{"formula": "wurtzite mercury(II) selenide(11-20)", "sg": "P63mc", "case": "d_slab = 6.5 Å", "xc": "hybrid DFT (HSE06)", "conduction band minimum below the vacuum level [eV]": 4.22}
{"formula": "In2GaSb3(010)", "sg": "Imm2", "case": "d_slab = 13.8 Å", "xc": "DFT-PBE", "conduction band minimum below the vacuum level [eV]": 4.19}
{"formula": "HfPtSe2Te2", "case": "sheet", "xc": "HSEsol", "remark": "doubtful: the cells may differ in a second way, such as a distortion that only some of them made, so their differences needn't come from the stated change", "conduction band minimum below the vacuum level [eV]": 4.36}
{"formula": "GeBi2Te4", "sg": "R-3m", "case": "2D sheet, 1L", "xc": "rev-vdW-DF2", "conduction band minimum below the vacuum level [eV]": 4.38}
{"formula": "ordered In0.5Al0.5P0.5Sb0.5(11-20)", "sg": "P3m1", "case": "d_slab = 4.3 Å", "xc": "PBE+D3", "conduction band minimum below the vacuum level [eV]": 3.54}
{"formula": "stannous sulfide(010)", "sg": "Pnma", "case": "d_slab = 8.0 Å", "experimental value": "SnS (Pnma): electron affinity = 3.65 eV (single crystal, 300 K, XPS and IPES)", "xc": "DFT-PBE", "conduction band minimum below the vacuum level [eV]": 3.99}
{"formula": "α-tin(II) selenide", "case": "2D sheet, 1L", "experimental value": "SnSe (orthorhombic (GeS-type, Pnma)): electron affinity = 4.03 eV ((100) face, photoemission plus optical absorption)", "xc": "rev-vdW-DF2", "remark": "doubtful: the k-points may have missed a band edge, or a crossing of bands", "conduction band minimum below the vacuum level [eV]": 3.51}
{"formula": "ordered Sn0.25Ge0.75Te(010)", "sg": "Cm", "case": "d_slab = 4.2 Å", "xc": "MS2", "conduction band minimum below the vacuum level [eV]": 4.03}
{"formula": "HfO2", "sg": "Pca21", "case": "(100) surface, 10.4 Å film", "experimental value": "HfO2 (phase not stated): electron affinity = 2.5 eV", "xc": "DFT (r2SCAN)", "conduction band minimum below the vacuum level [eV]": 2.85}
{"formula": "InCu3O2(0001)", "sg": "R-3m", "case": "d_slab = 13.0 Å", "xc": "BLYP", "conduction band minimum below the vacuum level [eV]": 3.69}
{"formula": "HgZn3S4", "sg": "Cm", "case": "(010) surface, 9.8 Å film", "xc": "PBEsol+D3(BJ)", "conduction band minimum below the vacuum level [eV]": 3.81}
{"formula": "Pt4Tl2Bi3I3", "sg": "Cm", "case": "2D sheet, 1L", "xc": "PBE+D3(BJ)", "remark": "doubtful", "conduction band minimum below the vacuum level [eV]": 3.58}